Calculated properties

When tetragonal CaMg₃₀MnO₃₂ (#123) is calculated with r2SCAN+U, the rate of change of the band gap with pressure is 31.7 meV/GPa, the computed hydrostatic deformation potential of the gap (dE_g/dlnV) is -5.20 eV, the log-log slope of magnetic moment versus volume is 0.00 and the bulk modulus is 164 GPa.

When CsHg2Br5 (P21/m) is calculated with r2SCAN+rVV10, the rate of change of the band gap with pressure is -61.7 meV/GPa, the computed hydrostatic deformation potential of the gap (dE_g/dlnV) is 0.98 eV, the computed hydrostatic deformation potential of the lowest direct gap (dE/d ln V) is 0.67 eV and the bulk modulus is 15.9 GPa.

When spinel HgCr₂S₄ is calculated with r²SCAN, the rate of change of the band gap with pressure is -21.4 meV/GPa, the computed hydrostatic deformation potential of the gap (dE_g/dlnV) is 1.90 eV, the computed hydrostatic deformation potential of the lowest direct gap (dE/d ln V) is 2.13 eV, the log-log slope of magnetic moment versus volume is 0.39 and the bulk modulus is 88.7 GPa.

We ran r²SCAN on orthorhombic Li₂PdO₂ (#71) and found that its rate of change of the band gap with pressure is 16.3 meV/GPa, its computed hydrostatic deformation potential of the gap (dE_g/dlnV) is -1.60 eV, its computed hydrostatic deformation potential of the lowest direct gap (dE/d ln V) is -1.53 eV and its bulk modulus is 98.1 GPa.

We ran r²SCAN on monoclinic PtP₂O₇ (#14) and found that its rate of change of the band gap with pressure is 41.8 meV/GPa, its computed hydrostatic deformation potential of the gap (dE_g/dlnV) is -3.56 eV, its computed hydrostatic deformation potential of the lowest direct gap (dE/d ln V) is -3.56 eV and its bulk modulus is 85.3 GPa.

When KTl2VSe4 (I-42m) is calculated with r2SCAN+rVV10, the rate of change of the band gap with pressure is -91.2 meV/GPa, the computed hydrostatic deformation potential of the gap (dE_g/dlnV) is 2.22 eV, the computed hydrostatic deformation potential of the lowest direct gap (dE/d ln V) is 2.22 eV and the bulk modulus is 24.4 GPa.

When hexagonal Ba₃Ir₂NbO₉ (#194) is calculated with r²SCAN, the rate of change of the band gap with pressure is 10.8 meV/GPa, the computed hydrostatic deformation potential of the gap (dE_g/dlnV) is -1.67 eV, the computed hydrostatic deformation potential of the lowest direct gap (dE/d ln V) is -1.76 eV, the log-log slope of magnetic moment versus volume is 0.25 and the bulk modulus is 154 GPa.

We ran r²SCAN on antipolar orthorhombic HfO₂ and found that its rate of change of the band gap with pressure is 18.9 meV/GPa, its computed hydrostatic deformation potential of the gap (dE_g/dlnV) is -4.53 eV, its computed hydrostatic deformation potential of the lowest direct gap (dE/d ln V) is -3.07 eV and its bulk modulus is 240 GPa. Experiment gives it a bulk modulus of 220 GPa (at room temperature, by x-ray diffraction under pressure).

We ran r2SCAN+rVV10 on CdSn2F6·6H2O (P-1) and found that its rate of change of the band gap with pressure is -156 meV/GPa, its computed hydrostatic deformation potential of the gap (dE_g/dlnV) is 2.43 eV, its computed hydrostatic deformation potential of the lowest direct gap (dE/d ln V) is 2.62 eV and its bulk modulus is 15.6 GPa.

When hexagonal SmPO₄ is calculated with r²SCAN (remark: 4f levels left out), the rate of change of the band gap with pressure is 48.5 meV/GPa, the computed hydrostatic deformation potential of the gap (dE_g/dlnV) is -5.34 eV, the computed hydrostatic deformation potential of the lowest direct gap (dE/d ln V) is -5.34 eV and the bulk modulus is 110 GPa. Measurements on SmPO4 (P21/c) find a bulk modulus of 127 GPa (polycrystal).

We ran r2SCAN+rVV10 on trigonal KYGeCl₆ (#163) and found that its rate of change of the band gap with pressure is -64.9 meV/GPa, its computed hydrostatic deformation potential of the gap (dE_g/dlnV) is 1.06 eV, its computed hydrostatic deformation potential of the lowest direct gap (dE/d ln V) is 1.00 eV and its bulk modulus is 16.3 GPa.

When triclinic Y₃AgO₆ (#2) is calculated with r²SCAN, the rate of change of the band gap with pressure is 25.8 meV/GPa, the computed hydrostatic deformation potential of the gap (dE_g/dlnV) is -3.76 eV, the computed hydrostatic deformation potential of the lowest direct gap (dE/d ln V) is -3.50 eV and the bulk modulus is 146 GPa.

We ran r2SCAN+U on cubic Li₂NiGe₃O₈ (#212) and found that its rate of change of the band gap with pressure is 35.0 meV/GPa, its computed hydrostatic deformation potential of the gap (dE_g/dlnV) is -5.18 eV, its computed hydrostatic deformation potential of the lowest direct gap (dE/d ln V) is -5.23 eV, its log-log slope of magnetic moment versus volume is -0.02 and its bulk modulus is 148 GPa.

We ran r²SCAN on trigonal CaTiWO₆ (#163) and found that its rate of change of the band gap with pressure is 8.8 meV/GPa, its computed hydrostatic deformation potential of the gap (dE_g/dlnV) is -0.90 eV, its computed hydrostatic deformation potential of the lowest direct gap (dE/d ln V) is -1.09 eV and its bulk modulus is 103 GPa.

We ran r²SCAN on K2MoH7 (C2/c) and found that its rate of change of the band gap with pressure is -26.6 meV/GPa, its computed hydrostatic deformation potential of the gap (dE_g/dlnV) is 1.03 eV, its computed hydrostatic deformation potential of the lowest direct gap (dE/d ln V) is -1.15 eV, its log-log slope of magnetic moment versus volume is 0.27 and its bulk modulus is 38.9 GPa.

We ran r²SCAN on orthorhombic Ba₄MgGe₂N₆ (#70) and found that its rate of change of the band gap with pressure is 51.2 meV/GPa, its computed hydrostatic deformation potential of the gap (dE_g/dlnV) is -3.77 eV and its bulk modulus is 73.7 GPa.

We ran r²SCAN on hexagonal CsV₃O₆(SeO₃)₂ (#173) and found that its rate of change of the band gap with pressure is -0.1 meV/GPa, its computed hydrostatic deformation potential of the gap (dE_g/dlnV) is 0.00 eV, its computed hydrostatic deformation potential of the lowest direct gap (dE/d ln V) is 0.00 eV and its bulk modulus is 34.1 GPa.

We ran r2SCAN+U on cryolite-type Na₃MnF₆ and found that its rate of change of the band gap with pressure is -15.3 meV/GPa, its computed hydrostatic deformation potential of the gap (dE_g/dlnV) is 0.79 eV, its computed hydrostatic deformation potential of the lowest direct gap (dE/d ln V) is 0.78 eV, its log-log slope of magnetic moment versus volume is 0.05 and its bulk modulus is 51.8 GPa.

When orthorhombic Y₂SeS₂ (#71) is calculated with r2SCAN+rVV10, the rate of change of the band gap with pressure is -74.4 meV/GPa, the computed hydrostatic deformation potential of the gap (dE_g/dlnV) is 3.94 eV, the computed hydrostatic deformation potential of the lowest direct gap (dE/d ln V) is 2.17 eV and the bulk modulus is 53.0 GPa.

We ran r2SCAN+rVV10 on orthorhombic C₈H₁₈BrLiN₂O₄ (#43) and found that its rate of change of the band gap with pressure is 59.4 meV/GPa, its computed hydrostatic deformation potential of the gap (dE_g/dlnV) is -0.85 eV, its computed hydrostatic deformation potential of the lowest direct gap (dE/d ln V) is -0.79 eV and its bulk modulus is 14.3 GPa.

We ran r2SCAN+rVV10 on CaFe2O4-type BaDy₂S₄ (remark: 4f levels left out) and found that its rate of change of the band gap with pressure is -40.6 meV/GPa, its computed hydrostatic deformation potential of the gap (dE_g/dlnV) is 2.69 eV, its computed hydrostatic deformation potential of the lowest direct gap (dE/d ln V) is 2.69 eV and its bulk modulus is 66.2 GPa.

When monoclinic C₂H₅Cl (#14) is calculated with r2SCAN+rVV10, the rate of change of the band gap with pressure is -112 meV/GPa, the computed hydrostatic deformation potential of the gap (dE_g/dlnV) is 1.01 eV, the computed hydrostatic deformation potential of the lowest direct gap (dE/d ln V) is 0.84 eV and the bulk modulus is 9.0 GPa.

We ran r²SCAN on hexagonal Ba₇Sc₆Al₂O₁₉ (#194) and found that its rate of change of the band gap with pressure is 12.2 meV/GPa, its computed hydrostatic deformation potential of the gap (dE_g/dlnV) is -1.47 eV, its computed hydrostatic deformation potential of the lowest direct gap (dE/d ln V) is -1.47 eV and its bulk modulus is 121 GPa.

We ran r²SCAN on monoclinic SrLa₂PtO₆ (#14) and found that its rate of change of the band gap with pressure is 18.1 meV/GPa, its computed hydrostatic deformation potential of the gap (dE_g/dlnV) is -2.49 eV, its computed hydrostatic deformation potential of the lowest direct gap (dE/d ln V) is -2.69 eV and its bulk modulus is 138 GPa.